crystal & space group & case & observed & theory & remark & result \\
\hline
orthorhombic ZnSbI & Cmcm, no. 63 & - & - & r2SCAN+D3(BJ) & - & a-axis length 4.598 Å; b 21.16 Å; c-axis length 4.169 Å \\
AlB4P3As2 & R3m & neutral Al-on-B antisite (site 4 of 4), 70-atom cell, from the pure elements & - & MS0 & doubtful: it includes the strain energy of another functional's geometry & E$_{f}$ -0.3 eV \\
orthorhombic PtSi & Pnma & (001) surface, 5.9 Å film & PtSi (Pnma): work function = 5.4 eV (approximate mid-value of reported values) & DFT-r2SCAN & - & work function Φ 4.8 eV \\
MnSnSe4 & C2/m & neutral Sn vacancy, 36-atom cell & - & HSEsol & - & total spin moment per cell 14.01 μB; max. atomic spin moment m$_{s}$ 3.798 μB \\
tetragonal Zn$_{2}$Cu$_{3}$Ta & P4/mmm, no. 123 & substitutional Sn on the Ta site (Sn$_\text{Ta}$), on 1 of 4 sublattice sites & - & DFT-r2SCAN & - & a-axis length 2.865 Å; c-axis length 9.749 Å; mean dopant–neighbour distance over the 12 closest atoms 2.812 Å; ΔV/V (per-atom volumes) 0.980 % \\
USiSe & I4/mmm & neutral Se interstitial, 30-atom cell, from the pure elements & - & PET-OMat-S (machine-learned potential) & - & E$_{f}$ -0.1 eV \\
alpha-SnO & P4/nmm, no. 129 & 2D sheet, 3 monolayers & SnO (P4/nmm): optical gap = 4.2 eV (nanostructure, 1 layer, electron energy-loss onset) & r2SCAN+D3(BJ) & - & computed E$_{gap}$ 0.6 eV \\
Bi5SbSe3Te6 & Cm & sheet, 2 layers & - & r2SCAN+D3(BJ) & - & computed smallest direct gap 0.721 eV \\
trigonal PdPtSrO$_{6}$(11$\bar{2}$0) slab & P312, no. 149 & 7.8 Å thick film & - & mBEEF & - & work function Φ 6.7 eV \\
monoclinic AcCN$_{2}$F & P2$_{1}$/m, no. 11 & - & - & DFT-r2SCAN & - & hole conductivity effective mass (directional harmonic mean) 1.017 m₀ \\
monoclinic Co$_{2}$La$_{4}$Mg$_{3}$(110) slab & P2/m, no. 10 & 9.9 Å thick film & - & DFT-r2SCAN & - & work function Φ 2.8 eV \\
tetragonal ScSr$_{2}$O$_{3}$Cl(100) slab & P4/nmm, no. 129 & 10.2 Å thick film & - & DFT-HSE06 & - & computed E$_{gap}$ 3.9 eV \\
tetragonal CoAgCuCa$_{2}$O$_{2}$S$_{2}$ & I$\bar{4}$m2, no. 119 & - & - & DFT-r2SCAN & - & magnetic moment per atom 0.3 μ_B/atom \\
triclinic GaInTeS$_{5}$ & P1, no. 1 & - & - & mBJ & - & computed E$_{gap}$ 2.6 eV \\
monoclinic Nb$_{2}$PdS$_{4}$Se$_{2}$ & C2/m, no. 12 & 2D sheet, 1 monolayer & - & vdW-DF3-opt2 & - & work function Φ 5.6 eV \\
orthorhombic Rh$_{4}$ScLa$_{2}$Si$_{3}$ & C222, no. 21 & substitutional Ag on the Rh site (Ag$_\text{Rh}$) (site 2 of 3), on 1 of 12 sublattice sites & - & HSE03 & - & density of states N(E) averaged over approximately E$_{F}$ ± 0.4 eV 0.487 states/eV per atom \\